With MS2, we obtain for δ1-molybdenum mononitride a volume of 10 Å³ per atom. In experiments on MoN (P63mc), the volume is 10.01 Å³/atom (diffraction).
With DFT-PBEsol, we obtain for Sn3Si [P3m1] a volume of 31 Å³ per atom.
Calculations on SnInAg<sub>6</sub> [P4/mmm] (-2% strain applied along the [001] axis) with SevenNet-0 (machine-learned potential) yield a volume of 19 Å³ per atom.
Calculations on NiAl<sub>5</sub>Ta<sub>2</sub>Ti<sub>2</sub> [P4mm] with PET-OMat-S (machine-learned potential) yield a volume of 16 Å³ per atom.